{"formula": "CdS", "sg": "P3221", "xc": "rVV10", "V/N [A^3/atom]": 22.6, "measured": "CdS (F-43m): volume 24.81 Å³/atom (diffraction)"}